Formula, Symmetry, System, Functional, "Calculated direct gap E_g,dir [eV]", measured
Sr3GaPO7, #186, fixed Ba3GaPO7 cell, PBE0@PBE, 5.225, -
ordered Hf0.5Ti0.5O2, #14, -, GW (G0W0 from PBE), 3.841, -
Mg2ZnO3, #164, uniaxial strain ∥ [0001]: -3%, GW (G0W0 from PBE), 5.350, -
PbF2, Fm-3m, +3% shear strain between [110] and [001], GW (G0W0 from PBE), 6.512, "unstrained PbF2 (CaF2 type, Fm-3m): band gap = 5.0 eV (approximate)"
GaB3N2P2, #25, -, r²SCAN0, 2.726, -
Mg2SnGeO6, #146, -, HSE06@PBE, 4.710, -
Sc2O2Se, I4/mmm, -, DFT-HSE06, 3.150, -
WMoS2Te2, #156, -, GW (G0W0 from PBE), 1.675, -
BiSbSe3, -, "freestanding sheet, strained +1.2% along both in-plane axes", PBE0@PBE, 1.821, -
Hf2Zr2S3Se5, -, sheet, DFT (LDA), 0.527, -
BN, #187, -1.5% equibiaxial strain in (0001), HSE06@PBE, 5.927, "BN (hexagonal (h-BN), P63/mmc): smallest direct gap = 6.45 eV (film, doped, 300 K, photocurrent excitation spectroscopy)"
Pb2HfSnO6, #83, -, HSE06@PBE, 3.447, -
eitelite Na2MgC2O6, -, at a pressure of 7.5 GPa, HSE06+D3(BJ)-ATM, 6.796, -
CdSn2ZnO4, #99, -, optB88-vdW, 0.759, -
HgMg3S2Se2, #156, -, GW (G0W0 from PBE), 1.951, -
TiSiC2, #160, fixed HfSiC2 cell, GW (G0W0 from PBE), 1.928, -
Pb3F5I, #36, at a pressure of 4.5 GPa, WC, 3.450, -
BaSnZr2O6, #121, -, DFT (LDA), 2.667, -
Hf3TiO8, P-43m, -, DFT (LDA), 3.505, -
LiPN2, I-42d, "-1.5% biaxial strain in the (001) plane, other dimensions held", HSE06@PBE, 5.892, -
As2SeTe2, R3m, -, MS2, 0.221, -
ZnSiN2, P3m1, +2.4% biaxial strain in the (0001) plane, GW (G0W0 from PBE), 1.402, -
wurtzite CdSe, P63mc, -, DFT-HSE06, 1.228, band gap = 1.8 eV (hexagonal)
Na2KS3, Amm2, -, HSE06@PBE, 2.731, -